Simulation summary

crystal  symmetry  system  experiment  method  average volume per atom [Å^3/atom]
PbGeCO  P3m1  -  -  r2SCAN+rVV10  16.3
CaMn2PAs  P3m1  at 2 GPa  -  GGA-PBE  19.1
SnBi  I$\bar{4}$m2  +2.4% biaxial strain in the (100) plane  -  r²SCAN  31.4
MgZnSc$_{4}$Se$_{8}$  F$\bar{4}$3m  -3% biaxial strain in the (001) plane  -  GGA-PBEsol  23.2
CuAlCl$_{2}$Br$_{2}$  Cm  +2% uniaxial strain along [010]  -  LDA  22.1
Ba$_{2}$BiSbO$_{6}$  R$\bar{3}$  -  volume = 15.66 Å³/atom (diffraction)  r²SCAN  15.7
Mg$_{2}$Pb$_{3}$S$_{4}$Se  Imm2  -  -  PET-OMat-S (machine-learned potential)  24.2
3R β-In$_{2}$Se$_{3}$  -  -  volume = 27.85 Å³/atom (diffraction)  PBE+D3(BJ)  25.0